With GGA-PBEsol, we obtain for MnZn3SeTe3 [Amm2] (at 4 GPa) a volume of 25.2 A^3/atom.

With CHGNet 0.3.0 (machine-learned potential), we obtain for Te-I (ε_biax = +1% in the (0001) plane) (remark: doubtful: it relaxed to a cell whose proportions differ from the given one's by over 8%) a volume of 38.5 A^3/atom. In experiments on unstrained Te (P3121), the volume is 33.99 Å³/atom (diffraction).

With MACE-MPA-0 (machine-learned potential), we obtain for monoclinic GaAlNP [Cm] (ε_biax = +0.8% in the (001) plane) a volume of 15.5 A^3/atom.

Calculations on monoclinic ZrHf3Si4 [Pc] with GGA-PBEsol yield a volume of 16.8 A^3/atom.

With GGA-PBEsol, we obtain for trigonal SnGe9Si2 [P3m1] (ε_biax = +1.2% in the (0001) plane) a volume of 23.7 A^3/atom.

With PET-OMat-S (machine-learned potential), we obtain for Na6MnCl8 [Fm-3m] a volume of 24.2 A^3/atom. In experiments on it, the volume is 23.59 Å³/atom (diffraction).

Calculations on monoclinic In2GaAlAs4 [Pm] (ε_biax = -1% in the (001) plane) with SevenNet-0 (machine-learned potential) yield a volume of 26.3 A^3/atom.

Calculations on hexagonal ZrCo6Ge6 [P6/mmm] (ε_biax = +3% in the (0001) plane) with GGA-PBE yield a volume of 13.9 A^3/atom. As measured, unstrained ZrCo6Ge6 (P6/mmm) has a volume of 13.32 Å³/atom (diffraction).

With PET-OMAD-S (machine-learned potential), we obtain for rock-salt ScAs [Fm-3m] a volume of 19.8 A^3/atom. Experimentally, it has a volume of 20.39 Å³/atom (diffraction).

Calculations on cubic K2SeBr6 [Fm-3m] (ε_biax = -1% in the (001) plane) with GGA-PBEsol yield a volume of 30.5 A^3/atom. In experiments on unstrained K2SeBr6 (Fm-3m), the volume is 30.91 Å³/atom (diffraction).

With PET-OMat-S+D3(BJ) (machine-learned potential), we obtain for ZnCdBi4O12 [Pm] a volume of 14.1 A^3/atom.

With GGA-PBE, we obtain for GeScSbTe4 [I-4m2] (+0.75% uniaxial strain along [001]) a volume of 31.4 A^3/atom.

Calculations on tetragonal Li6S2ClI [P4/mmm] with GGA-PBE yield a volume of 20.3 A^3/atom.

With LDA, we obtain for hexagonal CuC6 [P6/mmm] a volume of 8.4 A^3/atom.

Calculations on BaPt2 [Fd-3m] with GGA-PBE yield a volume of 21.9 A^3/atom.

With PET-OMat-S (machine-learned potential), we obtain for orthorhombic Zn3HgS2Se2 [Pmm2] a volume of 23.4 A^3/atom.

Calculations on beta-FeP4 (ε_biax = -1.5% in the (001) plane) with PET-OMat-S (machine-learned potential) yield a volume of 14.2 A^3/atom. Experimentally, unstrained FeP4 (C2/c) has a volume of 14.55 Å³/atom (diffraction).

With GGA-PBE, we obtain for cubic Sn7C [P-43m] (ε_biax = -4.5% in the (001) plane) a volume of 29.8 A^3/atom.

Calculations on tetragonal BaCuNiP2 [I-4m2] with GGA-PBE yield a volume of 19.1 A^3/atom.

Calculations on rhombohedral Zn2Cd2SeTe3 [R3m] (ε_biax = -3.6% in the (0001) plane) with r²SCAN+D4 yield a volume of 28.5 A^3/atom.

Calculations on trigonal Zr3Mo3C2N4 [P-3m1] with PET-MAD-S 1.6 (machine-learned potential) yield a volume of 11.7 A^3/atom.

With GGA-PBEsol, we obtain for monoclinic Nb2AsP [Cm] a volume of 16.3 A^3/atom.

With r²SCAN, we obtain for trigonal Ni5CuSn6 [P-3m1] a volume of 17.2 A^3/atom.

Calculations on orthorhombic PbRuS4 [Cmmm] with MACE-MPA-0 (machine-learned potential) yield a volume of 23.1 A^3/atom.

Calculations on SrMgOsO4 [I4mm] with r²SCAN yield a volume of 12.7 A^3/atom.

With GGA-PBEsol, we obtain for Na2H3CO4F [P21/m] (+1% biaxial strain in the (010) plane) a volume of 10.0 A^3/atom.

With PET-OMat-S (machine-learned potential), we obtain for monoclinic NbAs2 [C2/m] a volume of 18.6 A^3/atom. In the lab, it shows a volume of 18.01 Å³/atom (295 K, diffraction).

Calculations on rhombohedral CSi9 [R3m] with GGA-PBE yield a volume of 18.5 A^3/atom.

With LDA, we obtain for trigonal ZrPt3Se5Te3 [P3m1] a volume of 22.8 A^3/atom.

Calculations on half-Heusler MgNiBi [F-43m] (under an applied pressure of 3 GPa) with CHGNet 0.3.0 (machine-learned potential) yield a volume of 19.7 A^3/atom.

Calculations on marcasite-type RuTe2 [Pnnm] with TPSS yield a volume of 23.2 A^3/atom. Experimentally, it has a volume of 22.66 Å³/atom (diffraction).

Calculations on trigonal Al6N5P [P3m1] with GGA-PBEsol yield a volume of 11.7 A^3/atom.